DFT results

Task: estimate the PBE+D3(BJ) result for ordered In0.5Ga0.5S [P-6m2] (pressurized to 1.5 GPa) (remark: without LO-TO splitting).
Answer: highest zone-center phonon frequency 340 cm⁻¹

Q: What does MACE-MPA-0 (machine-learned potential) give for AgLiPtSn [F-43m] (remark: without LO-TO splitting)?
A: The highest zone-center phonon frequency is 291 cm⁻¹.

Task: estimate the PBE+D3 result for cubic K3Sb (remark: without LO-TO splitting).
Answer: highest zone-center phonon frequency 111 cm⁻¹

Task: estimate the DFT-PBE result for LiMg [P-6m2] (-0.75% biaxial strain in the (10-10) plane) (remark: without LO-TO splitting).
Answer: highest zone-center phonon frequency 313 cm⁻¹

Q: What does MACE-MPA-0 (machine-learned potential) give for ZrPdSn [F-43m] (remark: without LO-TO splitting)?
A: The highest zone-center phonon frequency is 178 cm⁻¹.

Task: estimate the SevenNet-l3i5 (machine-learned potential) result for Cr2Ge6Ti [C222] (remark: without LO-TO splitting).
Answer: highest zone-center phonon frequency 287 cm⁻¹

Q: What does PET-OMat-S (machine-learned potential) give for C5Ta4Zr [C2/m] (remark: without LO-TO splitting)?
A: The highest zone-center phonon frequency is 640 cm⁻¹.

Task: estimate the EAM (force field) result for Ni2Pt [I4/mmm] (remark: without LO-TO splitting).
Answer: highest zone-center phonon frequency 275 cm⁻¹

Task: estimate the PW91 result for Au2Sc [I4/mmm] (remark: without LO-TO splitting).
Answer: highest zone-center phonon frequency 216 cm⁻¹

When unstrained CuInO2 (3-layer polytype, R-3m) is measured, the highest zone-centre phonon is 678 cm⁻¹ (powder, Raman).
Q: What does DFT-r2SCAN give for 3R-CuInO2 ((0001)-plane biaxial strain: +2.25%) (remark: without LO-TO splitting)?
A: The highest zone-center phonon frequency is 663 cm⁻¹.

Q: What does DFT-PBE give for ordered Mg0.5Cd0.5Te [I-42d] (remark: without LO-TO splitting)?
A: The highest zone-center phonon frequency is 246 cm⁻¹.

Task: estimate the SevenNet-0 (machine-learned potential) result for a sheet of Mo3S4Se2 (remark: without LO-TO splitting).
Answer: highest zone-center phonon frequency 422 cm⁻¹

Task: estimate the PET-OMAD-S (machine-learned potential) result for Sc2CdS4 [I-42d] (remark: without LO-TO splitting).
Answer: highest zone-center phonon frequency 336 cm⁻¹

Task: estimate the PET-OMat-S (machine-learned potential) result for MoSi6W2 [C222] ((001)-plane biaxial strain: -2%) (remark: without LO-TO splitting).
Answer: highest zone-center phonon frequency 420 cm⁻¹

Task: estimate the DFT-PBEsol result for a sheet of As2Se3 (remark: without LO-TO splitting).
Answer: highest zone-center phonon frequency 289 cm⁻¹

Q: What does DFT (LDA) give for a sheet of ordered W0.5Mo0.5S2 (remark: without LO-TO splitting)?
A: The highest zone-center phonon frequency is 466 cm⁻¹.